Calculated properties

Within r2SCAN+D3(BJ), WS2 (space group P-6m2) (P = 1 GPa) is found to have a calculated band gap of 1.1 eV. In the lab, WS2 (P-6m2) shows an optical gap of 2.02 eV (film, 1 layer, photoluminescence band centre).

Within PBEsol, Na2LuScTe4 (space group P2/m) is found to have a hole mass (harmonic mean over directions) of 0.269 m_e, a shear modulus (Hill average) of 20.72 GPa, a Young's modulus (Hill average) of 51.68 GPa, a Poisson's ratio (Hill average) of 0.247 and a longitudinal speed of sound in a polycrystal of 3.329 km/s.

In6AlN5Sb2 (space group R3m) was studied in r²SCAN, where its energy of formation equals -0.1 eV per atom.

Within PBEsol, rutile GeO2 (space group P42/mnm) is found to have a calculated smallest direct gap of 1.566 eV. In the lab, it shows a band gap of 4.68 eV (rutile).

Within HSE06, PO2 (space group I41/amd) is found to have a density of states within about 0.2 eV of the Fermi level of 0.186 states/eV per atom.

FePdCu2 (space group I-4m2) (spins parallel) was studied in PBEsol, where its lattice constant a equals 3.655 Å, its lattice constant c equals 7.372 Å, its density equals 9.755 g/cm³ and its mean distance to the nearest neighbour equals 2.585 Å.

Ne (space group Im-3m) (at 1.5 GPa) was studied in rVV10 (remark: doubtful: two programs disagree under rVV10), where its volume equals 15 Å³ per atom.

Within TASK, BaPd2S4 (space group P21/m) ((001) in-plane biaxial strain of -0.8%) is found to have a calculated smallest direct gap of 1.418 eV.

AgCuAlInS4 (space group I-4) was studied in r²SCAN, where its density equals 4.339 g/cm³, its mean distance to the nearest neighbour equals 2.335 Å, its lattice constant a equals 5.501 Å, its lattice constant c equals 11.17 Å and its mean distance from the S site to its 4 nearest neighbours equals 2.399 Å.

Within PBEsol, BeCdHg4Zn2Te8 (space group Cm) is found to have an energy of formation of -0.2 eV per atom.

Mg4Pt2GaSn (space group P-6m2) (+1% uniaxial strain along [1-100], other dimensions held) was studied in PBEsol, where its density of states within about 0.2 eV of the Fermi level equals 0.190 states/eV per atom, its energy relative to the unstrained cell equals 0.986 meV/atom and its uniaxial stress, positive in tension equals 1.689 GPa.

C50H48N6S2 (space group P-1) was studied in mBEEF (remark: doubtful: it includes the strain energy of another functional's geometry), where its energy of formation equals 0.0 eV per atom.